| crystal | space group | theory | result | lab value |
|---|---|---|---|---|
| Ag<sub>3</sub>In<sub>3</sub>Mg<sub>2</sub> | P-6m2, No. 187 | BLYP | near-Fermi-level density of states (DOS, window half-width ≈ 0.2 eV) 0.319 states/eV per atom | - |
| lanthanum scandium oxide | P3m1, No. 156 | MACE-MPA-0 (machine-learned potential) | average volume per atom 14.3 Å³ per atom | LaScO3 (Pnma): volume 13.31 Å³/atom (diffraction) |